Calculated properties

## Na2TeO (P31m)
HSE06@PBE results
calculated electronic band gap: 1.05 eV

## ordered Mg0.4Zn0.6O (Cm)
PBE results
enthalpy of formation: -1.92 eV/atom

## LaScO3 (P3m1)
MACE-MPA-0 (machine-learned potential) results
remark: doubtful: the cell is unstable against strain in DFT
stiffness matrix element C11: 152.1 GPa
stiffness matrix element C12: 132.7 GPa
stiffness matrix element C13: 61.86 GPa
stiffness matrix element C33: 117.2 GPa
stiffness matrix element C44: 45.21 GPa

## SnSb2Te4 (I-4m2)
PET-OMat-S (machine-learned potential) results
enthalpy of formation: -0.09 eV/atom
measured: SnSb2Te4 (R-3m): formation enthalpy -140.4 kJ/mol (298 K, EMF)

## ordered Cs0.5K0.5Cl (Cmcm)
revPBE+D3(BJ) results
hole effective mass m_h* harmonically averaged over directions: 3.000 mₑ

## CdPbO2 (P4mm), at 6 GPa
HSE06@PBE results
calculated electronic band gap: 1.83 eV

## antifluorite Na2Se (Fm-3m), +2% biaxial strain in the (110) plane
PBEsol results
remark: without LO-TO splitting
highest phonon wavenumber at q = 0 (without LO–TO splitting): 178 cm-1

## CaSi (Cmcm), lattice parameters set to SrSi values
PET-OMat-S (machine-learned potential) results
remark: without LO-TO splitting
highest phonon wavenumber at q = 0 (without LO–TO splitting): 309 cm-1
measured: CaSi (Cmcm): highest zone-centre phonon 355.9 cm⁻¹ (film, micro-Raman at room temperature)